With PBEsol, we obtain for monoclinic CGe<sub>3</sub>Si<sub>8</sub> (Cm, No. 8) (uniaxially strained by -3% along [100]) a D(E) averaged from about 0.4 eV below to about 0.4 eV above E<sub>F</sub> of 0.096 states/eV per atom, a total energy per atom referenced to zero strain of 3.746 meV atom⁻¹ and a longitudinal stress in uniaxial tension (+) or compression (−) of -2.002 GPa.

With PBE+D2, we obtain for orthorhombic CoNi<sub>3</sub>Si<sub>4</sub> (Pmc2<sub>1</sub>, No. 26) a D(E) averaged from about 0.4 eV below to about 0.4 eV above E<sub>F</sub> of 0.308 states/eV per atom.

With PBE+D3(BJ), we obtain for hexagonal CuSe a D(E) averaged from about 0.4 eV below to about 0.4 eV above E<sub>F</sub> of 0.341 states/eV per atom.

With PBE, we obtain for L10 CoPt (P4/mmm, No. 123) (AFM stacking of FM (100) layers) a D(E) averaged from about 0.4 eV below to about 0.4 eV above E<sub>F</sub> of 1.556 states/eV per atom, a maximum local spin moment of 1.766 Bohr magnetons and an energy relative to the ferromagnetically initialized state of 108.1 meV per Co atom. When CoPt (P4/mmm) is measured, the ordered moment is 1.7 μB (for Co, on a powder).

With r2SCAN, we obtain for trigonal AgAuSn<sub>2</sub> (P3m1, No. 156) a D(E) averaged from about 0.4 eV below to about 0.4 eV above E<sub>F</sub> of 0.341 states/eV per atom.

With r2SCAN, we obtain for hexagonal ordered CuTe<sub>0.5</sub>Se<sub>0.5</sub> (P-6m2, No. 187) a D(E) averaged from about 0.4 eV below to about 0.4 eV above E<sub>F</sub> of 0.339 states/eV per atom.

Calculations on Fe6CoNi5 (P4/mmm) with LDA yield a D(E) averaged from about 0.4 eV below to about 0.4 eV above E<sub>F</sub> of 1.076 states/eV per atom, a spin polarization around the Fermi energy of -10.83 % and a maximum local spin moment of 2.422 Bohr magnetons.

With PBEsol, we obtain for orthorhombic Al<sub>8</sub>MoTi<sub>3</sub> (Amm2, No. 38) (uniaxially strained by +0.75% along [100]) a D(E) averaged from about 0.4 eV below to about 0.4 eV above E<sub>F</sub> of 0.564 states/eV per atom, a total energy per atom referenced to zero strain of 0.360 meV atom⁻¹ and a longitudinal stress in uniaxial tension (+) or compression (−) of 1.198 GPa.

With revPBE+D3(BJ), we obtain for rhombohedral AlB<sub>6</sub>P<sub>7</sub> (R3m, No. 160) a D(E) averaged from about 0.4 eV below to about 0.4 eV above E<sub>F</sub> of 0.091 states/eV per atom.

Calculations on orthorhombic Al<sub>7</sub>Co<sub>4</sub>Ir (Pmmm, No. 47) with PBE yield a D(E) averaged from about 0.4 eV below to about 0.4 eV above E<sub>F</sub> of 0.632 states/eV per atom.

With r2SCAN, we obtain for orthorhombic CMnNb (Pnc2, No. 30) a D(E) averaged from about 0.4 eV below to about 0.4 eV above E<sub>F</sub> of 0.483 states/eV per atom, a spin polarization around the Fermi energy of 7.02 % and a maximum local spin moment of 2.431 Bohr magnetons.

Calculations on trigonal PbSi<sub>2</sub> (P3m1, No. 156) (in the unit cell of SnSi<sub>2</sub>) with revPBE yield a D(E) averaged from about 0.4 eV below to about 0.4 eV above E<sub>F</sub> of 0.267 states/eV per atom.

With PBEsol, we obtain for Ti5Nb2N7 (C2/m) (C2/m order with 48% unlike pairs) a D(E) averaged from about 0.4 eV below to about 0.4 eV above E<sub>F</sub> of 0.437 states/eV per atom.

With PBEsol, we obtain for hexagonal AlC<sub>2</sub>Ta<sub>3</sub> (P6<sub>3</sub>/mmc, No. 194) ((10-10) plane strained biaxially by +1.5%, remaining dimensions unchanged) a D(E) averaged from about 0.4 eV below to about 0.4 eV above E<sub>F</sub> of 0.211 states/eV per atom, a total energy per atom referenced to zero strain of 9.940 meV atom⁻¹ and a mean in-plane stress (negative in compression) of 7.928 GPa.

Calculations on HfZrTi2Si8 (Cm) (+2.4% biaxial strain in the (001) plane) with LDA yield a D(E) averaged from about 0.4 eV below to about 0.4 eV above E<sub>F</sub> of 0.309 states/eV per atom.

Calculations on rhombohedral CuO<sub>3</sub>Zn<sub>2</sub> (R3, No. 146) (at a pressure of 5 GPa) with PBEsol (remark: doubtful) yield a D(E) averaged from about 0.4 eV below to about 0.4 eV above E<sub>F</sub> of 0.464 states/eV per atom and a spin polarization around the Fermi energy of -39.01 %.

Calculations on TaNb5N6 (Cm) with PBEsol yield a D(E) averaged from about 0.4 eV below to about 0.4 eV above E<sub>F</sub> of 0.209 states/eV per atom.

With MS2, we obtain for orthorhombic N<sub>2</sub>TiVW<sub>2</sub> (C222, No. 21) a D(E) averaged from about 0.4 eV below to about 0.4 eV above E<sub>F</sub> of 0.420 states/eV per atom.

With LAK, we obtain for pyrite-type O<sub>2</sub>Ru (at a pressure of 3 GPa) a D(E) averaged from about 0.4 eV below to about 0.4 eV above E<sub>F</sub> of 0.492 states/eV per atom.

With PBEsol, we obtain for orthorhombic O<sub>4</sub>RuTi (Pmn2<sub>1</sub>, No. 31) (uniaxially strained by -1.5% along [001]) (remark: doubtful) a D(E) averaged from about 0.4 eV below to about 0.4 eV above E<sub>F</sub> of 0.429 states/eV per atom and a spin polarization around the Fermi energy of -4.86 %.

With vdW-DF2, we obtain for Ta3W3C5 (Cm) (on the lattice of Hf3W3C5) a D(E) averaged from about 0.4 eV below to about 0.4 eV above E<sub>F</sub> of 0.406 states/eV per atom.

With optB88-vdW, we obtain for orthorhombic Al<sub>8</sub>Co<sub>3</sub>Ru<sub>5</sub> (Pmmm, No. 47) a D(E) averaged from about 0.4 eV below to about 0.4 eV above E<sub>F</sub> of 0.592 states/eV per atom.

Calculations on monoclinic Si<sub>4</sub>TaZr (C2/m, No. 12) with r2SCAN yield a D(E) averaged from about 0.4 eV below to about 0.4 eV above E<sub>F</sub> of 0.369 states/eV per atom.

With SCAN, we obtain for trigonal Ba<sub>2</sub>LaO<sub>9</sub>Ru<sub>3</sub> (P-3m1, No. 164) (remark: doubtful: the run may have ended in a false, metastable or unconverged electronic or spin state) a D(E) averaged from about 0.4 eV below to about 0.4 eV above E<sub>F</sub> of 0.732 states/eV per atom and a maximum local spin moment of 0.000 Bohr magnetons.